Task: estimate the DFT-PBE result for orthorhombic AgMo in Cmmm.
Answer: D_calc 10.29 g/cc, mean nearest-neighbor separation 2.661 angstrom and minimum distance from Ag to its nearest neighbors 2.661 angstrom

Q: What does PET-OMat-S (machine-learned potential) give for trigonal SnZrHfO6 in P3m1 (pressure: 7.5 GPa)?
A: The volume is 10.8 Å3/atom.

Task: estimate the DFT-PBE result for B2 CoAl in Pm-3m.
Answer: formation enthalpy -0.52 eV per atom
Experimentally, it has a formation enthalpy of -110 kJ/mol (thermochemical measurement).

Q: What does DFT-PBE give for orthorhombic Ag3Au in Cmmm (+3% axial strain along [001] at fixed cross-section)?
A: The DOS within ~0.2 eV of EF is 0.286 states/eV per atom and the uniaxial normal stress (compression negative) is 4.121 GPa.

Task: estimate the SevenNet-l3i5 (machine-learned potential) result for Al4P2AsSb in R3m.
Answer: volume 23.5 Å3/atom

Task: estimate the DFT-PBEsol result for CuZn2ScS4 in I-42m.
Answer: calculated band gap 1.58 eV

Q: What does DFT-PBE give for tetragonal TiBa3O5 in I4/mcm (remark: doubtful)?
A: The CBM effective mass is 1.45 m_0.

Q: What does DFT-PBEsol give for tetragonal Ag6Mg in I4/mmm (uniaxial strain ε = -1% along [100])?
A: The DOS within ~0.2 eV of EF is 0.280 states/eV per atom, the energy relative to the unstrained structure is 0.251 meV per atom and the uniaxial normal stress (compression negative) is -0.663 GPa.

Task: estimate the SevenNet-l3i5 (machine-learned potential) result for tetragonal Ga2AlLaS6 in P4/mmm.
Answer: formation enthalpy -0.53 eV per atom

Q: What does PET-OMAD-S (machine-learned potential) give for monoclinic AlGaSb2 in Cm (uniaxial strain ε = +1.6% along [001])?
A: The energy relative to the unstrained structure is 1.403 meV per atom and the uniaxial normal stress (compression negative) is 0.989 GPa.

Task: estimate the DFT-r2SCAN result for orthorhombic InI in Cmcm (+1.6% axial strain along [010] at fixed cross-section).
Answer: mean nearest-neighbor separation 3.241 angstrom, minimum distance from I to its nearest neighbors 3.241 angstrom and longest I bond length in the first coordination shell 3.474 angstrom

Q: What does DFT-PBEsol give for rhombohedral NbTa2N3 in R32?
A: The volume is 10.6 Å3/atom.

Task: estimate the r2SCAN+D3(BJ) result for 1T-HfTe2 in P-3m1.
Answer: volume 30.7 Å3/atom

Task: estimate the DFT-r2SCAN result for cubic Mn4N in Pm-3m.
Answer: DOS within ~0.2 eV of EF 0.849 states/eV per atom, electron spin polarization in an energy window around EF -65.88 % and maximum local spin moment 3.900 Bohr magnetons
Measurements on Mn4N (Pm-3m) find an ordered moment of 3.7 μB (for Mn, 300 K, corner Mn site, neutron diffraction).

Q: What does DFT-r2SCAN give for monoclinic SiSe2 in C2?
A: The formation enthalpy is -0.34 eV per atom.
Measurements on SiSe2 (Ibam) find a formation enthalpy of -180 kJ/mol (298 K, thermochemical tables).

Task: estimate the PBEsol+D3(BJ) result for cubic CuLiS in F-43m (pressure: 12 GPa).
Answer: volume 11.8 Å3/atom

Q: What does DFT-HSE06 give for orthorhombic AlGa3As4 in Amm2 ([100]–[010] shear strain: +4.5%)?
A: The calculated band gap is 1.22 eV.
As measured, Ga0.75Al0.25As (alloy, F-43m) has a band gap of 1.81 eV (film, 300 K, direct, reflectivity).

Task: estimate the DFT-PBEsol result for hexagonal SiC in P6_3mc.
Answer: CBM effective mass 0.41 m_0
Experiment gives SiC (α, wurtzite, P63mc) an electron mass of 0.6 m_e.

Task: estimate the DFT-PBE result for hexagonal CdTe.
Answer: calculated minimum vertical band gap 0.615 eV
Measurements on CdTe (wurtzite, P63mc) find a band gap of 1.53 eV (nanostructure, micro-photoluminescence).

Q: What does MACE-MPA-0 (machine-learned potential) give for YNbO4 in P21?
A: The volume is 12.5 Å3/atom.
Experimentally, YNbO4 (C2/c) has a volume of 12.36 Å³/atom (diffraction).

Task: estimate the DFT (LDA) result for orthorhombic NbLaPb2O6 in Pmm2.
Answer: volume 16.4 Å3/atom

Q: What does DFT-PBEsol give for Li3OCl in Pm-3m?
A: The calculated minimum vertical band gap is 4.877 eV.

Q: What does HSE06@PBE give for rhombohedral LaRbS2 in R-3m (+1.6% axial strain along [0001] at fixed cross-section)?
A: The calculated minimum vertical band gap is 3.827 eV.

Task: estimate the DFT-PBEsol result for orthorhombic FeCo in Cmmm (uniaxial strain ε = -1% along [001]).
Answer: electron spin polarization in an energy window around EF -64.67 %, maximum local spin moment 2.522 Bohr magnetons and uniaxial normal stress (compression negative) -2.584 GPa
When unstrained Fe0.5Co0.5 (alloy) is measured, the ordered moment is 2.9 μB (for Fe, neutron diffraction).